Computed values

LiCrTe2 (P-3m1, No. 164); DFT-PBEsol; magnetization M: 0.75 Bohr magnetons per atom
MoW5Ir4Ni2 (Cm, No. 8), (001) biaxial strain, ε = +2.4%; DFT-PBEsol; electronic density of states near the Fermi level (within about 0.4 eV): 0.776 states/eV per atom; ⟨σ_∥⟩ (tension positive): 9.930 GPa
Ca4N2HCl (R-3m, No. 166); DFT-r2SCAN; ΔE_f: -1.39 eV per atom
CeReIn5 (P4/mmm, No. 123); r2SCAN+SOC; electronic density of states near the Fermi level (within about 0.2 eV): 0.575 states/eV per atom; max. atomic spin moment m_s: 0.890 μ_B; maximum absolute m_orb over all atomic sites: 0.190 μ_B
AgYPo2 (Fd-3m); DFT-HSE06; computed electronic band gap: 1.26 eV
SrMg2Sb2O8 (R-3), +2.25% biaxial strain in the (0001) plane; DFT-HSE06; CBM effective mass: 0.38 m₀
Ir2CoPdSi2 (P3m1, No. 156), (0001) biaxial strain, ε = -2%; optB88-vdW; magnetization M: 0.12 Bohr magnetons per atom
FeRh2Ga3 (P4/mmm, No. 123), in the FeRh2Al3 lattice; PET-OMat-S (machine-learned potential); Hill-averaged shear modulus G_H: 90.24 GPa; Hill Young's modulus E_H: 236.7 GPa; elastic modulus C11: 324.8 GPa; elastic modulus C12: 149.4 GPa; elastic modulus C13: 152.3 GPa; elastic modulus C33: 325.3 GPa
BaNiCl6 (R-3m, No. 166), under 2 GPa pressure; DFT-PBEsol; average volume per atom: 21.9 Å³/atom
CrOs3 (Pmmn, No. 59); HISS; average volume per atom: 13.0 Å³/atom
TiFeB2 (P2_1/c, No. 14); DFT-r2SCAN; average volume per atom: 9.4 Å³/atom
tetradymite-type Bi2Te2Se, +4.5% axial strain in the [11-20] direction; HSE06+D3; cell length c: 30.08 Å; ρ: 7.562 g/cm³; average nearest-neighbor distance: 3.038 Å; shortest Se–X distance (X in the first shell): 3.081 Å; longest Se–neighbour distance in the first coordination sphere: 3.117 Å; average lateral strain: -1.486 %; vs experiment: unstrained Bi2Te2Se (kawazulite, R-3m): density = 8.08 g/cm³ (calculated from X-ray cell); unstrained Bi2Te2Se (rhombohedral tetradymite-type, R-3m): c = 29.94 Å (hexagonal setting, powder XRD)
BiSeI (P2_1/m, No. 11), (100) biaxial strain, ε = +1%; LAK; computed electronic band gap: 1.75 eV; vs experiment: unstrained BiSeI (Pnma): optical gap = 1.28 eV (optical absorption)
HfNi2Al5 (I4/mmm), -4.5% biaxial strain in the (001) plane; DFT-PBEsol; electronic density of states near the Fermi level (within about 0.2 eV): 0.265 states/eV per atom; E_strain: 50.98 meV/atom; ⟨σ_∥⟩ (tension positive): -13.60 GPa
Au2GeO3 (Imm2, No. 44); DFT-HSE06 (remark: doubtful); computed electronic band gap: 0.86 eV
MnCu4In3 (P3m1), on the lattice of AgCu4In3; DFT-r2SCAN; average nearest-neighbor distance: 2.645 Å; mean distance between the manganese site and the 12 closest atoms: 2.821 Å